hexagonal Ta3Ga2N2(0001) surface (space group P-6m2, hexagonal) by r2SCAN -> H adsorption energy (r2SCAN) -0.46 eV
ZnRe2N4 (space group Pbcm) by r2SCAN -> crystal density 10.77 g/cm^3, cohesive energy (E_coh) 5.29 eV per atom
K2Ag8MnAl5F28 (space group P2) by r²SCAN+rVV10 (remark: the magnetic order is undecided) -> net magnetic moment μ 0.1 Bohr magnetons per atom
tetragonal TaWSi4(211) surface (space group P4/mmm, tetragonal) by r2SCAN -> WF 4.6 eV
orthorhombic Pt3CuAl (space group Cmcm, orthorhombic) by r2SCAN -> atomic volume 14 A^3/atom
Co5Rh16Ge7 (space group P4/mmm) by r2SCAN -> net magnetic moment μ 0.6 Bohr magnetons per atom
monoclinic Y2C3Te(11-2) surface (space group C2/m, monoclinic) by r²SCAN+rVV10 -> surface energy 0.6 J m-2
tetragonal Tl2Cd5Te8 (space group I-4m2, tetragonal), Cu_{i} center by r²SCAN+rVV10 -> binding energy of a single interstitial Cu atom 0.00 eV, excess volume of the cell with one added Cu atom over the pristine cell 19.4 Å³, Cu-induced change in net cell magnetic moment (one atom added) 0.00 Bohr magnetons
tetragonal BiAl2Se4 (space group P4/nnc, tetragonal) by r²SCAN+rVV10 -> ΔE_f -0.9 eV per atom
monoclinic LiMn31Si8B12(001) surface (space group Pm, monoclinic) by r2SCAN (remark: on the LiMn3 side of (001), with the saddle 0.72 eV below the gas) -> kinetic barrier to dissociative adsorption of N2 gas with the r2SCAN meta-GGA 0.00 eV
Ca6Mg20In3H (space group R-3m), no spin by r2SCAN -> crystal density 2.39 g/cm^3, cohesive energy (E_coh) 2.04 eV per atom, N(E_F) 0.425 per eV per atom
SbTeF7 (space group P1) by r²SCAN+rVV10 -> ΔE_f -2.4 eV per atom
hexagonal Ta4Mo3Te14 (space group P-62c, hexagonal) by r²SCAN+rVV10 -> sliding energy barrier 1.37 meV/Å^2, sliding energy barrier (higher value if there are two interlayer gaps) 1.37 meV/Å^2
AgGeTeO6 (space group C2) by HSE06 -> theoretical minimum vertical gap between the valence and conduction bands 2.04 eV
Sc4Ir3Hg2 (space group R-3m) by r2SCAN -> ΔE_f -0.7 eV per atom
Cs2MgCd2Te4 (space group Ibam), (011) surface by r²SCAN+rVV10 -> surface energy 0.3 J m-2
tetragonal Cu2MgSnTe4(001) surface (space group I-42m, tetragonal) by r²SCAN+rVV10 (remark: may be polar) -> surface energy 0.9 J m-2
trigonal Zn2ReAs3O13 (space group P-3, trigonal) by r²SCAN+rVV10 -> net magnetic moment μ 0.0 Bohr magnetons per atom
rhombohedral Sc2AsS (space group R-3m, rhombohedral) by r2SCAN -> elongation of the equilibrium morphology 1, flatness of the equilibrium crystal shape 1, area fraction of the dominant facet family in the Wulff shape 100 %, mean specific surface energy of the Wulff polyhedron 0.66 J m-2, formation energy at a particle size of 5 nm -1.754 eV per atom, sphericity of the Wulff shape 0.81
cubic Ni6RhO8 (space group Fm-3m, cubic) by r2SCAN -> net magnetic moment μ 0.1 Bohr magnetons per atom
Sc11Ni8Bi11 (space group C2) by r²SCAN+rVV10 -> K_0 90 GPa
trigonal tantalum carbosulfide (Ta2CS2) (space group P3m1, trigonal) by r²SCAN+rVV10 -> net magnetic moment μ 0.0 Bohr magnetons per atom
Ti3SiC2 (space group P63/mmc) by r2SCAN -> atomic volume 12 A^3/atom [observed: volume = 11.96 Å³/atom (diffraction)]
tetragonal Sr2LaW2N6 (space group I4/mmm, tetragonal), temperature: 300 by r2SCAN -> 4-phonon to total scattering rate ratio for heat-carrying modes (phonon BTE, r2SCAN, 300 K) 4.4 %, phonon mean-free-path at a normalised accumulated thermal conductivity of 0.5 at 300 K (Peierls–Boltzmann equation, r²SCAN) 31.9 nm